Calculated properties

tetragonal RuMn (P4/mmm) / DFT-HSE06 (remark: doubtful: it relaxed to a cell whose proportions differ from the given one's by over 8%) / formation enthalpy 0.1 eV/atom
C3H5N9 (P-1), at 1.5 GPa / GAM (remark: doubtful) / harmonic mean of the directional hole effective masses 5.050 m0
orthorhombic InGa2Sc3N6 (Amm2), biaxial ε_∥ = -2%, (001) plane / DFT-r2SCAN / longest N–X distance (X = first-shell neighbor) 2.267 angstrom / ε_⊥ (normal to the (001) plane) 2.079 %
AuAlSe2 (R-3m) / PET-OMAD-S (machine-learned potential) (remark: without LO-TO splitting) / highest optical phonon frequency at Γ 370 cm^-1
hexagonal CeNiHg (P-62m) / DFT-PBEsol / formation enthalpy -0.4 eV/atom
CoNi3Si4 (R3), +2% biaxial strain in the (11-20) plane / BEEF-vdW / near-Fermi-level density of states (DOS, window half-width ≈ 0.2 eV) 0.307 states/eV per atom
rhombohedral CaAl2Sb2 (R-3m) / N12 / volume 27 Å³ per atom
hexagonal Pt3C (P6322) / DFT-r2SCAN / volume 14 Å³ per atom
CdI2-type HfSe2 / B1WC / calculated band gap E_g 1.2 eV [expt.: band gap 1.13 eV (1T octahedral layered)]
tetragonal AlHf2NbO8 (I-4m2), biaxial ε_∥ = -2.4%, (001) plane / DFT-HSE06 / absorption edge at α = 10 μm⁻¹ 5.585 eV / spectral reflectance at 589 nm 11.09 % / n(589 nm) 1.999 / 589 nm extinction coefficient 0.000 / n(193 nm) 2.437 / 193 nm extinction coefficient 0.404
Ba2AgSbO6 (I4/m) / SCAN0 / calculated band gap E_g 3.0 eV
rhombohedral Co5Cu3 (R-3m) / EAM (force field) (remark: without LO-TO splitting) / highest optical phonon frequency at Γ 307 cm^-1
hexagonal Hf3Ti3CoSeS (P-6), biaxial ε_∥ = -0.8%, (0001) plane / DFT-HSE06 / calculated band gap E_g 0.0 eV
monoclinic HfTaNb2O8 (C2/m) / DFT-PBEsol / formation enthalpy -2.9 eV/atom
trigonal RbIrSbO6 (P312), applied [11-20]–[0001] shear of +1.8% / DFT-PBEsol / near-Fermi-level density of states (DOS, window half-width ≈ 0.2 eV) 0.654 states/eV per atom / spin polarization around the Fermi energy 35.97 % / largest on-site spin moment 0.758 μ_B
rhombohedral Sc2InSe (R3m) / rSCAN (remark: doubtful: it includes the strain energy of another functional's geometry) / formation enthalpy -1.1 eV/atom
orthorhombic Fe5Ir (Cmmm), external pressure of 7.5 GPa / DFT-PBEsol / a-axis lattice constant 3.996 angstrom / lattice constant b 8.557 angstrom / unit cell dimension c 3.990 angstrom / volumetric mass density 11.47 g/cm^3 / average nearest-neighbor distance 2.430 angstrom / d_min(Ir–first shell) 2.476 angstrom
monoclinic CaMgHg2Zn3S7 (Cm), external pressure of 1 GPa / DFT-HSE06 / volume 23 Å³ per atom
triclinic C10H20MgO12 (P-1), external pressure of 1.5 GPa / r2SCAN+D3(BJ) / lowest optical phonon frequency at Γ (imaginary shown as negative) 67.28 cm^-1
triclinic Sr2LaRuO6 (P-1) / PBEsol+DMFT / largest long-lived d-shell local moment in the paramagnetic state 2.429 μ_B / max. instantaneous d moment 2.734 μ_B
rhombohedral SnSi5C6 (R3), ε_[0001] = -1%, uniaxial / DFT (LDA) / harmonic mean of the directional hole effective masses 0.634 m0
epsilon-Cu3Sn (Pmmn), +3.6% shear strain between [100] and [010] / MS-B86bl / near-Fermi-level density of states (DOS, window half-width ≈ 0.2 eV) 0.265 states/eV per atom
cubic BaPbSnBiO6 (F-43m) / r2SCAN-L / near-Fermi-level density of states (DOS, window half-width ≈ 0.2 eV) 0.117 states/eV per atom
rhombohedral CuInSn6 (R-3), ε_[1-100] = -2.4%, uniaxial / DFT-HSE06 (remark: doubtful) / near-Fermi-level density of states (DOS, window half-width ≈ 0.2 eV) 0.384 states/eV per atom / energy difference ΔE with respect to the unstrained lattice -10.72 meV/atom
trigonal ordered Hf0.5Ti1.5SiC3 (P3m1) / DFT-PBEsol / formation enthalpy -0.1 eV/atom
rhombohedral ordered Hg0.8Zn0.2Se0.2Te0.8 (R3m), ε_[0001] = -1%, uniaxial / GAM / volume 36 Å³ per atom
WMoSi3C5 (R3m), -4.5% biaxial strain in the (0001) plane / DFT-r2SCAN / a-axis lattice constant 2.959 angstrom / unit cell dimension c 41.94 angstrom / volumetric mass density 6.645 g/cm^3 / average nearest-neighbor distance 1.875 angstrom / d_min(Mo–first shell) 1.994 angstrom / longest Mo–X distance (X = first-shell neighbor) 2.109 angstrom
NaC9H7O7 (P-1), -1% uniaxial strain along [001] / DFT-r2SCAN (remark: without LO-TO splitting) / highest optical phonon frequency at Γ 3606 cm^-1
hexagonal MgCuSb (P63/mmc) / DFT-PBEsol / calculated band gap E_g 0.0 eV
antifluorite K2OsBr6, ε_[111] = +1%, uniaxial / DFT-r2SCAN / magnetization M 0.2 μ_B/atom
CsCl-type PdIn, biaxial ε_∥ = +3%, (111) plane / DFT-r2SCAN / near-Fermi-level density of states (DOS, window half-width ≈ 0.2 eV) 0.343 states/eV per atom / direction-averaged in-plane stress σ_ip (positive for tension) 5.974 GPa
monoclinic BeCuGaSe3 (Cc), biaxial ε_∥ = +1%, (001) plane / DFT-HSE06 / calculated smallest direct gap 2.057 eV / energy difference ΔE with respect to the unstrained lattice 1.837 meV/atom / direction-averaged in-plane stress σ_ip (positive for tension) 1.483 GPa